DD-r2SCANH with spin-orbit coupling predicts that Rb3ZnP2H (space group Cm) has an energy by which the lowest direct gap exceeds the band gap with the DD-r2SCANH functional of 0.17 eV.
DFT-PBE gives LiIrSn4 (space group I422) an atomic volume of 20.8 A^3/atom. Experimentally, LiIrSn4 (I4/mcm) has a volume of 20.21 Å³/atom (diffraction).
DFT-r2SCAN predicts that Fe3Ir2 (space group R-3m) has a net magnetic moment μ of 0.63 μ_B/atom.
r2SCAN+rVV10 gives Ba3AcAs3 (space group R3c) an atomic volume of 34.0 A^3/atom.
DFT-r2SCAN predicts that ScOs3B4 (space group Cmcm) has a formation energy from the elements of -0.50 eV atom⁻¹.
DFT-PBE predicts that CaNi4Pt4Al4 (space group I4/mmm) has a calculated density of 10.22 g/cm³, an energy relative to competing phases of 135 meV per atom, a crystal binding energy relative to isolated atoms of 5.01 eV atom⁻¹ and an electronic DOS g(EF) of 0.49 per eV per atom.
DFT-PBE gives LaUIr2 (space group R-3m) an atomic volume of 23.6 A^3/atom.
r2SCAN+rVV10 predicts that Rb2HgGePo4 (space group I-42m) has an incompressibility of 19 GPa.
DFT-r2SCAN predicts that VRh4Pt4 (space group I4/mmm) has a formation energy from the elements of -0.31 eV atom⁻¹.
DFT-HSE06 gives AuGaCl5 (space group C2) a calculated energy band gap of 2.23 eV.
DFT-r2SCAN gives Ca3Y7Si6 (space group P-62m) a largest atomic magnetic moment of 0.04 μ_B, a μ0M of 0.03 T, an absolute DOS spin polarization at EF of 3 % and a min(E_non-FM) − EFM of 14 meV per magnetic atom.
r2SCAN+rVV10 gives Zr5BSb3 (space group P63/mcm) an atomic volume of 19.9 A^3/atom.